Simulation summary

| compound | symmetry | measured | theory | volume [Å3/atom] |
|---|---|---|---|---|
| BaAg2GaSe4 | I222 | - | r2SCAN+rVV10 | 25.4 |
| Sr2Pd3AuSi4 | P-4m2 | - | r²SCAN | 18.8 |
| AgF3 | Im-3 | - | r²SCAN | 15.8 |
| PrCo5P3 | Pnma | - | r²SCAN | 12.6 |
| Y7Zn3 | Amm2 | - | r²SCAN | 26.7 |
| Ti4CoPd | P4/mmm | - | r²SCAN | 15.2 |
| NbWMo4 | C2/m | - | r²SCAN | 16.0 |
| LiPbGaF6 | P312 | - | r²SCAN | 13.5 |
| C6H4N6 | P2_1/c | volume 11.14 Å³/atom (100 K, diffraction) | r2SCAN+rVV10 | 10.6 |
| Ta5W4 | I4/mmm | - | r²SCAN | 16.9 |
| PtGa5 | P2_1/m | - | r²SCAN | 17.5 |
| HfZrGe4 | Amm2 | - | r²SCAN | 18.0 |
| LiBi2MnO6 | R3 | - | r2SCAN+U | 11.9 |
| RaSr2O3 | P-3m1 | - | r²SCAN | 19.1 |
| Nb4Co2C | Fd-3m | - | r²SCAN | 14.2 |
| Hf2ZrGa4 | I4/mmm | - | r²SCAN | 18.3 |
| RbInUCl6 | P-31c | - | r2SCAN+U | 37.0 |
| Pt5CuZn6 | Cmmm | - | r²SCAN | 13.9 |
| Ba3Pr2UAs6 | C2/m | - | r2SCAN+rVV10 | 30.7 |
| Ca2GaSi3 | Fmmm | - | r²SCAN | 20.8 |
| K2SnAs2S6 | P-3 | volume 25.59 Å³/atom (293 K, diffraction) | r2SCAN+rVV10 | 25.2 |
| La4Ni2GaGe4 | C2/m | - | r²SCAN | 22.2 |
| BaIr2Sb2 | P21/m | - | r²SCAN | 23.2 |
| Na5AuAs2 | R-3m | - | r²SCAN | 23.2 |
| Cr4GaC2S | P-6m2 | - | r²SCAN | 11.8 |
| C12H18Mn3N4O18 | P-1 | - | r2SCAN+U+rVV10 | 9.2 |
| Sc8BiSb2 | C2/m | - | r²SCAN | 23.5 |
| Cs2LaPuSe4 | P2/m | - | r2SCAN+rVV10 | 34.8 |
| Nb4Rh5In | P4/mmm | - | r²SCAN | 15.8 |
| Nb12IrPt3 | Pmmm | - | r²SCAN | 17.2 |
| Sc5ZrRh6 | Cmmm | - | r²SCAN | 16.8 |
| LuMnGe2 | Cmmm | - | r²SCAN | 17.9 |